BiInSb2Te6, sheet, +2.4% biaxial strain in its plane / PBE+D3 (remark: doubtful) / electron affinity: 4.61 eV
KSbN2O8 [R-3] / HSE06@PBE / calculated minimum direct energy gap: 4.007 eV
Cu2SnWO6 [R-3] / PET-MAD-S 1.6 (machine-learned potential) / bulk modulus: 200 GPa
FeB-type TiSi [Pnma], at 2 GPa / DFT (PBE) / electronic density of states near the Fermi level (within about 0.2 eV): 0.307 states/eV per atom
ZrTi2VO8 [Cmm2] / DFT (PBE) / volume: 11.1 A^3/atom
ZnGeAs2 [R3m] / DFT (PBE) / electronic density of states near the Fermi level (within about 0.2 eV): 0.174 states/eV per atom / mean Fermi velocity ⟨vF⟩: 4.304 10⁵ m/s
Ni2InSb [Pmn21], -0.75% uniaxial strain along [010] / WC / electronic density of states near the Fermi level (within about 0.2 eV): 0.379 states/eV per atom
InGa2PAs2 [Imm2] / GW (G₀W₀@PBE) / calculated VBM–CBM gap: 1.20 eV
CaHgCl4, sheet / MACE-MPA-0 (machine-learned potential) / wavenumber of the lowest-lying optical phonon at the Brillouin zone centre (negative if imaginary): -33.09 cm^-1
Zn4TeSSe2 [P3m1], +1% biaxial strain in the (0001) plane / DFT (r2SCAN) / CBM effective mass: 0.15 m_0
GaAl2As3 [Imm2] / DFT (PBEsol) / calculated minimum direct energy gap: 1.363 eV
B2 RuAl, -2% biaxial strain in the (001) plane / MACE-MPA-0 (machine-learned potential) / volume: 13.3 A^3/atom [lab value: unstrained RuAl (Pm-3m): volume 13.39 Å³/atom (diffraction)]
K3BaSe2Br [P4/mmm] / PET-OMat-S (machine-learned potential) / volume: 41.5 A^3/atom
2H-SnS2 [P-3m1] / DFT (PBE) (remark: doubtful: it includes the strain energy of another functional's geometry) / E_form: -0.35 eV/atom [lab value: formation enthalpy -150 kJ/mol, or -0.53 eV/atom (298 K, thermochemical tables)]
HfSiO4 [P2], -0.75% uniaxial strain along [010] / DFT (PBEsol) / volume: 18.5 A^3/atom [lab value: unstrained HfSiO4 (I41/amd): volume 10.73 Å³/atom (diffraction)]
KAuO2 [Cmcm], +2% uniaxial strain along [001] / HSE06@PBE / calculated minimum direct energy gap: 3.466 eV